Relaxed structures from a DFT study of Ba on La's site in La2O3 (P-3m1)

They can include metastable forms and reference structures, such as a clean host or a free molecule. Learned potentials proposed many of the starting structures, and made any amorphous part.

A periodic cell (BaLa23O36, charge +2, net moment 1 μB), relaxed in DD-RSH-CAM:
60
Lattice="7.8705 0 -6.1266 -3.9353 6.8161 -6.1266 3.9353 6.8161 6.1266" pbc="T T T"
O 3.912 9.235 -8.313
O 1.983 5.715 -8.218
O 5.9 5.667 -8.237
La 1.954 8.021 -7.673
La 5.786 8.004 -7.724
La 3.872 4.573 -7.647
O 5.713 3.305 -6.215
O 7.722 13.454 -6.186
O 0.041 6.84 -6.076
O 5.855 10.277 -6.09
O 7.848 6.571 -5.98
O 3.971 6.887 -6.047
O 7.812 5.268 -5.332
Ba 7.88 2.292 -4.753
La 3.845 2.222 -4.559
La -1.973 5.658 -4.584
La 1.92 5.729 -4.602
La 5.643 5.876 -4.596
La 0.006 9.054 -4.581
La 3.946 9.139 -4.544
La 7.929 9.141 -4.531
La 5.917 12.531 -4.54
O -0.002 4.531 -3.986
O 3.884 4.534 -3.987
O -1.942 7.891 -3.953
O 5.799 1.126 -3.924
O 2.006 7.973 -3.905
O 5.935 8.034 -3.903
O 7.868 11.349 -3.886
O 3.954 11.375 -3.884
O 9.716 5.532 -2.319
O 5.989 5.644 -2.276
O 3.91 2.266 -2.171
O 1.963 5.699 -2.154
O -0.01 2.253 -2.08
O 3.961 9.074 -2.114
O 7.962 9.097 -2.105
O 1.985 12.485 -2.061
O -0.019 8.966 -2.018
La 0.032 4.536 -1.598
La 9.859 7.765 -1.582
La 1.995 1.111 -1.476
La 3.962 4.515 -1.527
La 5.967 7.947 -1.482
La 2.033 7.979 -1.533
La 3.953 11.36 -1.456
La -0.027 11.307 -1.443
La 7.844 4.553 -1.238
O 2.279 3.469 0.039
O 5.941 3.452 0.019
O 7.845 6.763 -0.009
O 5.893 10.145 -0.012
O 3.981 6.728 0.073
O 1.942 10.182 0.072
La 2.241 5.651 1.45
La 3.944 9.081 1.536
La 5.923 5.655 1.637
O 2.003 7.912 2.155
O 5.865 7.921 2.248
O 4.029 4.476 2.304

A periodic cell (BaLa23O36, charge +1), relaxed in DD-RSH-CAM with forces of up to 0.17 eV/Å left:
60
Lattice="7.8705 0 -6.1266 -3.9353 6.8161 -6.1266 3.9353 6.8161 6.1266" pbc="T T T"
O 3.906 9.239 -8.31
O 2.002 5.672 -8.213
O 5.891 5.691 -8.246
La 1.97 7.972 -7.672
La 5.782 8.011 -7.746
La 3.943 4.449 -7.62
O 7.747 13.438 -6.166
O 5.614 3.427 -6.101
O 0.047 6.838 -6.075
O 5.86 10.268 -6.096
O 7.873 6.691 -6.03
O 3.942 6.877 -6.034
O 7.872 5.41 -5.334
Ba 7.815 2.301 -4.777
La 5.603 5.757 -4.669
La 3.918 2.267 -4.596
La -1.979 5.669 -4.581
La 1.891 5.739 -4.573
La -0.005 9.076 -4.58
La 3.942 9.106 -4.564
La 7.902 9.092 -4.561
La 5.949 12.49 -4.523
O -0.02 4.531 -3.962
O -1.932 7.898 -3.957
O 5.904 7.97 -3.962
O 5.807 1.068 -3.91
O 3.803 4.548 -3.924
O 1.984 7.978 -3.9
O 7.899 11.303 -3.909
O 3.969 11.36 -3.888
O 5.989 5.589 -2.31
O 9.729 5.572 -2.3
O 3.947 2.264 -2.156
O 7.884 9.008 -2.202
O 1.923 5.712 -2.112
O 3.964 9.055 -2.146
O 2.013 12.495 -2.063
O 0 2.264 -2.038
O -0.03 8.998 -2.028
La -0.023 4.544 -1.55
La 2.023 1.119 -1.483
La 3.939 4.508 -1.515
La 9.826 7.845 -1.546
La 5.937 7.889 -1.534
La 2.018 7.997 -1.534
La 3.976 11.333 -1.459
La -0.012 11.338 -1.441
La 7.851 4.56 -1.24
O 5.953 3.474 0.046
O 7.822 6.764 -0.028
O 5.87 10.115 -0.008
O 1.975 10.169 0.016
O 2.289 3.473 0.06
O 4.002 6.736 0.071
La 2.28 5.697 1.471
La 3.981 9.093 1.55
La 5.955 5.673 1.639
O 2.029 7.941 2.17
O 4.047 4.501 2.313
O 5.889 7.935 2.261

A periodic cell (BaLa23O36, net moment 1 μB), relaxed in DD-RSH-CAM with forces of up to 0.14 eV/Å left:
60
Lattice="7.8705 0 -6.1266 -3.9353 6.8161 -6.1266 3.9353 6.8161 6.1266" pbc="T T T"
O 1.984 5.804 -8.409
O 5.907 5.72 -8.305
O 3.836 9.012 -8.264
La 5.903 7.965 -7.67
La 3.964 4.577 -7.641
La 1.962 7.929 -7.403
O 5.757 3.75 -6.16
O 0.067 6.78 -6.15
O 1.97 3.478 -6.095
O 3.869 6.811 -6.08
O 7.852 6.859 -6.096
O 1.937 10.181 -6.08
O 5.871 10.208 -6.072
O 5.555 0.934 -5.077
Ba 7.851 2.226 -4.756
La 5.945 12.314 -4.661
La 3.82 2.408 -4.645
La -1.941 5.678 -4.598
La 5.896 5.687 -4.579
La 7.869 9.041 -4.565
La 3.929 9.094 -4.586
La 1.956 5.693 -4.509
La -0.011 9.133 -4.531
O 3.934 11.357 -3.975
O 0.019 4.521 -3.871
O 3.916 4.592 -3.859
O 7.891 4.639 -3.929
O -1.853 7.915 -3.91
O 1.961 7.964 -3.927
O 5.884 7.969 -3.912
O 7.915 11.295 -3.932
O 4.06 2.207 -2.268
O 3.932 9.127 -2.173
O 2.041 12.503 -2.224
O 1.95 5.703 -2.099
O 5.925 5.694 -2.072
O 9.836 5.687 -2.079
O 0.007 9.117 -2.109
O 7.862 9.058 -2.091
O -0.007 2.263 -2.027
La 7.859 4.466 -1.584
La 2.019 1.123 -1.528
La 3.931 4.516 -1.469
La -0.036 4.585 -1.477
La 1.969 7.979 -1.481
La 5.838 7.974 -1.528
La 0.065 11.408 -1.486
La 3.98 11.402 -1.539
La 9.82 7.942 -1.448
O 7.707 6.722 -0.081
O 0.266 13.389 -0.054
O 2.189 3.413 -0.048
O 3.922 6.872 0.028
O 2.043 10.209 0.017
La 5.88 5.681 1.539
La 1.978 5.7 1.565
La 3.893 9.099 1.568
O 3.941 4.592 2.223
O 1.965 7.949 2.206
O 5.879 7.98 2.18

A periodic cell (BaLa23O36, charge -1), relaxed in DD-RSH-CAM:
60
Lattice="7.8705 0 -6.1266 -3.9353 6.8161 -6.1266 3.9353 6.8161 6.1266" pbc="T T T"
O 1.98 5.636 -8.3
O 5.92 5.684 -8.264
O 3.935 9.091 -8.129
La 1.956 7.909 -7.675
La 5.948 7.969 -7.673
La 3.962 4.521 -7.628
O 5.698 3.442 -6.168
O 0.019 6.761 -6.167
O 3.896 6.744 -6.078
O 5.986 10.232 -6.077
Ba 7.87 2.272 -4.695
La 3.933 9.088 -4.663
La 3.916 2.256 -4.591
La -1.946 5.676 -4.591
La 1.965 5.697 -4.617
La 5.842 5.676 -4.6
La 0.024 9.143 -4.601
La 7.856 9.082 -4.617
La 5.933 12.446 -4.6
O 5.886 7.944 -3.993
O 1.967 7.97 -3.991
O 3.949 11.351 -3.994
O 5.783 1.039 -3.932
O 0.015 4.529 -3.913
O 3.893 4.521 -3.93
O 7.848 4.698 -3.932
O -1.825 7.898 -3.926
O 7.91 11.339 -3.929
O 1.957 5.722 -2.198
O 5.854 5.691 -2.171
O 0.031 9.128 -2.171
O 3.935 9.091 -2.238
O 7.838 9.063 -2.199
O 2.008 12.486 -2.204
O -0.002 2.275 -2.067
O 3.927 2.256 -2.144
O 9.828 5.699 -2.138
La 1.979 1.092 -1.512
La 3.896 4.53 -1.502
La 0.031 4.582 -1.515
La 7.836 4.578 -1.548
La 1.978 7.978 -1.532
La 5.874 7.953 -1.531
La 9.789 7.968 -1.516
La 3.947 11.339 -1.531
La 0.01 11.4 -1.501
O 5.853 3.476 0.044
O 2.1 3.562 -0.039
O 7.807 6.83 -0.043
O 0.043 6.87 -0.045
O 3.92 6.89 0.004
O 2.037 10.205 -0.002
O 5.844 10.178 0.002
O 0.09 13.442 -0.042
La 1.964 5.707 1.537
La 5.914 5.677 1.508
La 3.935 9.09 1.541
O 3.934 4.594 2.198
O 5.879 7.949 2.213
O 1.972 7.976 2.213

A periodic cell (BaLa23O36, net moment 1 μB), relaxed in DD-RSH-CAM with forces of up to 0.19 eV/Å left:
60
Lattice="7.8705 0 -6.1266 -3.9353 6.8161 -6.1266 3.9353 6.8161 6.1266" pbc="T T T"
O 1.956 5.594 -8.299
O 5.9 5.688 -8.26
O 3.824 9.154 -7.93
La 1.908 7.83 -7.695
La 3.961 4.505 -7.617
La 5.906 7.962 -7.618
O 5.709 3.457 -6.137
O 3.916 6.715 -6.054
O -0.005 6.836 -6.135
O 1.976 10.221 -6.133
O 6.035 10.245 -6.071
Ba 7.822 2.29 -4.687
La 3.941 2.286 -4.59
La -1.979 5.68 -4.579
La 1.954 5.705 -4.63
La 5.859 5.656 -4.599
La -0.077 9.049 -4.56
La 3.984 9.037 -4.645
La 7.868 9.077 -4.613
La 5.942 12.412 -4.615
O 5.902 7.923 -3.976
O 1.957 7.999 -4.007
O 3.918 11.319 -4.021
O 5.777 1.014 -3.923
O 3.879 4.537 -3.922
O -0.005 4.551 -3.925
O 7.896 4.71 -3.938
O -1.917 7.911 -3.87
O 7.913 11.326 -3.912
O 1.939 5.74 -2.208
O 9.917 5.695 -2.207
O 7.857 9.044 -2.184
O -0.012 9.109 -2.18
O 3.943 9.068 -2.236
O 2.027 12.531 -2.207
O -0.007 2.295 -2.08
O 3.947 2.285 -2.141
O 5.868 5.655 -2.148
La 7.929 4.658 -1.587
La 1.979 1.145 -1.494
La -0.001 4.601 -1.518
La 3.84 4.57 -1.541
La 5.887 7.939 -1.524
La 1.955 7.994 -1.536
La 9.821 7.96 -1.536
La 3.929 11.303 -1.543
La 0.06 11.387 -1.515
O 2.1 3.527 -0.057
O 7.838 6.787 -0.06
O 0.009 6.878 -0.068
O 3.93 6.886 0.005
O 2.022 10.218 -0.044
O 5.841 10.175 0.01
O 0.07 13.434 -0.04
La 2.024 5.706 1.497
La 5.954 5.785 1.547
La 3.938 9.114 1.532
O 4.039 4.539 2.087
O 1.987 7.973 2.189
O 5.901 7.986 2.217

A periodic cell (BaLa23O36, charge +2, net moment 1 μB), relaxed in HSE06 with forces of up to 0.26 eV/Å left:
60
Lattice="7.8705 0 -6.1266 -3.9353 6.8161 -6.1266 3.9353 6.8161 6.1266" pbc="T T T"
O 3.91 9.246 -8.314
O 1.982 5.714 -8.213
O 5.903 5.68 -8.245
La 1.957 8.022 -7.668
La 5.78 8.008 -7.718
La 3.885 4.578 -7.636
O 5.694 3.299 -6.24
O 7.726 13.459 -6.186
O 0.035 6.842 -6.076
O 3.968 6.895 -6.051
O 5.861 10.272 -6.089
O 7.85 6.551 -5.968
O 7.809 5.24 -5.325
Ba 7.864 2.328 -4.757
La 3.855 2.227 -4.571
La -1.98 5.67 -4.595
La 1.915 5.728 -4.613
La 5.639 5.869 -4.594
La 0.006 9.052 -4.586
La 3.948 9.138 -4.547
La 7.932 9.142 -4.537
La 5.92 12.532 -4.542
O -0.009 4.532 -3.998
O 3.875 4.538 -3.988
O -1.955 7.906 -3.957
O 5.804 1.124 -3.923
O 2.006 7.972 -3.905
O 5.941 8.036 -3.897
O 7.869 11.347 -3.885
O 3.957 11.374 -3.882
O 9.719 5.527 -2.318
O 5.987 5.646 -2.271
O 3.911 2.266 -2.172
O 1.959 5.7 -2.158
O -0.002 2.248 -2.088
O 3.964 9.072 -2.109
O 7.966 9.096 -2.093
O 1.987 12.482 -2.056
O -0.017 8.96 -2.013
La 0.025 4.531 -1.607
La 9.87 7.77 -1.571
La 1.998 1.112 -1.471
La 3.958 4.514 -1.523
La 5.965 7.946 -1.469
La 2.037 7.973 -1.527
La -0.024 11.304 -1.44
La 3.955 11.358 -1.448
La 7.846 4.559 -1.237
O 5.936 3.45 0.023
O 2.276 3.462 0.037
O 7.85 6.768 -0.006
O 5.891 10.148 -0.011
O 3.986 6.729 0.07
O 1.938 10.18 0.072
La 2.241 5.643 1.452
La 3.948 9.077 1.528
La 5.926 5.655 1.633
O 2.002 7.907 2.153
O 5.869 7.918 2.244
O 4.033 4.472 2.305

A periodic cell (BaLa23O36, charge +2, net moment 1 μB), relaxed in DD-RSH-CAM with forces of up to 0.20 eV/Å left:
60
Lattice="7.8705 0 -6.1266 -3.9353 6.8161 -6.1266 3.9353 6.8161 6.1266" pbc="T T T"
O 5.896 5.719 -8.266
O 3.875 9.244 -8.291
O 1.985 5.696 -8.204
La 5.753 8.03 -7.753
La 3.935 4.486 -7.625
La 1.922 7.992 -7.626
O 7.767 13.485 -6.174
O 5.573 3.387 -6.124
O 3.962 6.864 -6.052
O 5.886 10.272 -6.123
O 0.048 6.819 -6.043
O 7.928 6.481 -5.921
O 7.956 5.159 -5.296
Ba 7.73 2.31 -4.735
La 5.679 5.749 -4.697
La 3.866 2.29 -4.579
La -1.979 5.704 -4.601
La 1.923 5.716 -4.591
La 3.981 9.101 -4.571
La 7.902 9.144 -4.576
La 0.06 9.004 -4.538
La 5.934 12.523 -4.505
O -0.018 4.55 -3.979
O -1.943 7.954 -3.97
O 5.933 7.964 -3.994
O 5.745 1.111 -3.854
O 3.864 4.571 -3.918
O 2.02 7.964 -3.898
O 7.891 11.345 -3.922
O 3.978 11.364 -3.908
O 6.035 5.604 -2.329
O 9.744 5.615 -2.274
O 7.874 9.053 -2.228
O -0.018 2.282 -2.072
O 1.946 5.694 -2.112
O 3.993 9.059 -2.148
O 1.982 12.434 -2.093
O 3.837 2.332 -1.991
O -0.004 8.955 -2.024
La -0.039 4.56 -1.602
La 4.022 4.609 -1.557
La 1.925 1.042 -1.507
La 5.975 7.909 -1.547
La 9.805 7.905 -1.509
La 2.063 7.985 -1.521
La -0.037 11.312 -1.452
La 3.973 11.336 -1.471
La 7.879 4.569 -1.228
O 2.242 3.319 -0.097
O 3.991 6.734 0.046
O 7.832 6.796 -0.028
O 5.898 10.138 0.033
O 1.971 10.158 0.019
O 5.968 3.495 0.059
La 2.254 5.809 1.546
La 3.981 9.12 1.534
La 5.935 5.634 1.619
O 2.025 7.972 2.176
O 3.974 4.462 2.259
O 5.867 7.904 2.255
